In the lab, CoAl (Pm-3m) shows a Young's modulus of 294 GPa (B2). PBE gives B2 CoAl (Pm-3m) a density of states within about 0.2 eV of the Fermi level of 0.437 states/eV per atom, a mean Fermi velocity of 2.980 10⁵ m/s, a shear modulus (Hill average) of 109.5 GPa, a Young's modulus (Hill average) of 273.0 GPa, an elastic constant C11 of 279.6 GPa and an elastic constant C12 of 131.8 GPa.
PBE predicts that La2MnAlO6 (P4/mmm) (at 5 GPa) (remark: doubtful) has a net magnetic moment of 0.3 μB/atom.
HSE03 predicts that Pb2NbTiO6 (P4/mmm) (+3% uniaxial strain along [110]) (remark: doubtful: a missing or small moment may come from starting with too little spin, or none) has a net magnetic moment of 0.0 μB/atom.
PBEsol gives MgZn3O4 (Amm2, #38) (-1% uniaxial strain along [100]) a longest distance from Zn to its first shell of neighbours of 2.018 Å and a mean transverse strain of 0.464 %.
In the lab, NbBr4 (C2/m) shows a volume of 28.93 Å³/atom (298 K, diffraction). r²SCAN+D3(BJ) gives NbBr4 (C2/m) a volume of 29 Å³/atom.
PBEsol gives SnSiO4 (I41/amd, #141) a lowest optical phonon at the zone centre (negative if imaginary) of 128.1 cm⁻¹, a mean electronic relative permittivity of 3.909, a long-wavelength refractive index (mean over directions) of 1.977 and a birefringence (extraordinary less ordinary index) of 0.016.
As measured, MgFe6Ge6 (P6/mmm) has a volume of 13.76 Å³/atom (diffraction). PBE predicts that MgFe6Ge6 (P6/mmm, #191) has a volume of 14 Å³/atom.
r2SCAN predicts that LiSbS2 (P3m1, #156) has a mean electron effective mass of 0.88 m_e.
Experiment gives TiSi2 (Fddd) a volume of 14.14 Å³/atom (diffraction). PET-OMat-S (machine-learned potential) gives C54-TiSi2 a volume of 14 Å³/atom.
PBEsol gives ZrVMo2 (P2/m, #10) a density of states within about 0.2 eV of the Fermi level of 1.125 states/eV per atom, a mean Fermi velocity of 3.926 10⁵ m/s, a shear modulus (Hill average) of 50.96 GPa, a Young's modulus (Hill average) of 140.5 GPa, a Poisson's ratio (Hill average) of 0.378 and a longitudinal speed of sound in a polycrystal of 5.470 km/s.
PBE gives GaBAsSb (R3m, #160) (at 1 GPa) a density of states within about 0.2 eV of the Fermi level of 0.366 states/eV per atom and a mean Fermi velocity of 8.766 10⁵ m/s.
r2SCAN gives Ti4C3N (Pm-3m) a volume of 10 Å³/atom.
PBEsol predicts that Zn2SSe (Cm, #8) (+1% biaxial strain in the (100) plane, other dimensions held) has a mean distance to the nearest neighbour of 2.364 Å, a shortest distance from Zn to its first shell of neighbours of 2.333 Å and a longest distance from Zn to its first shell of neighbours of 2.459 Å.
r2SCAN predicts that Rb4VO4 (P-1, #2) has a largest spin moment on one atom of 0.890 μB.
SCAN predicts that IrMn (P4/mmm, #123) (+2.4% biaxial strain in the (001) plane, other dimensions held) has a net magnetic moment of 0.0 μB/atom.
PBE gives Pb2BiTaO6 (R-3, #148) (-2% uniaxial strain along [11-20]) a volume of 15 Å³/atom.
PET-OMat-S (machine-learned potential) gives MnCoSn2 (Fm-3m, #225) (-0.8% biaxial strain in the (111) plane) (remark: not the ground state) an energy relative to the unstrained cell of 0.368 meV/atom and a mean in-plane stress, positive in tension of -0.438 GPa.
PBE gives SrCaHfZrO6 (F-43m) a theoretical band gap of 3.4 eV.
MEAM (force field) gives FeCoNi2 (Pmm2, #25) (+1.6% biaxial strain in the (010) plane) a volume of 11 Å³/atom.
SevenNet-l3i5 (machine-learned potential) gives Ga5AlN6 (Cm, #8) a shear modulus (Hill average) of 93.24 GPa and a Young's modulus (Hill average) of 237.8 GPa.
r²SCAN+D3(BJ) predicts that Sn2Te3S (Cm, #8) (+3% biaxial strain in the (010) plane) has a volume of 31 Å³/atom.
MACE-MPA-0 (machine-learned potential) predicts that MgCuO2 (R-3m, #166) has an energy relative to the Pm structure of -16.03 meV/atom.
HSE06@PBE predicts that In2Ga3AlN6 (Pm, #6) (+1.5% biaxial strain in the (001) plane, other dimensions held) has a theoretical smallest direct gap of 1.501 eV.
PBEsol gives RuFeCSe (Pmn21, #31) (on the lattice of RuFeCS) a net magnetic moment of 0.1 μB/atom.
As measured, unstrained TiO2 (rutile, P42/mnm) has a highest zone-centre phonon of 826 cm⁻¹ (B2g, highest Raman-active mode). r2SCAN predicts that rutile TiO2 (P42/mnm) (-2.4% uniaxial strain along [001]) (remark: without LO-TO splitting) has a highest zone-center phonon frequency of 817 cm-1.
TPSS gives LiO3Cl (P21/m, #11) a theoretical band gap of 5.3 eV.
Measurements on CdCr2S4 (spinel, Fd-3m) find a saturation moment per atom of 0.793 μB (single crystal, 4.2 K, vapor transport grown). PBE predicts that CdCr2S4 thiospinel (+0.5% biaxial strain in the (001) plane) has a net magnetic moment of 0.9 μB/atom.
PBEsol predicts that TaW2MoN4 (P3m1, #156) (+2.4% biaxial strain in the (0001) plane, other dimensions held) has a density of states within about 0.2 eV of the Fermi level of 0.739 states/eV per atom, an energy relative to the unstrained cell of 20.76 meV/atom and a mean in-plane stress, positive in tension of 11.41 GPa.
In the lab, PbSnO3 (Fd-3m) shows a band gap of 2.8 eV (powder, UV-vis diffuse reflectance). HSE06@PBE gives cubic perovskite PbSnO3 a theoretical band gap of 3.2 eV.
PBEsol gives Cu3PSb (P-6m2, #187) (on the lattice of Cu3PAs) a mean distance to the nearest neighbour of 2.227 Å and a mean distance from the Sb site to its 6 nearest neighbours of 2.521 Å.
mBJ predicts that Al3GaSe6 (R3, #146) has a theoretical band gap of 1.3 eV.
TPSS gives AgInSn2 (P-6m2, #187) (-3% uniaxial strain along [11-20]) a theoretical band gap of 0.0 eV.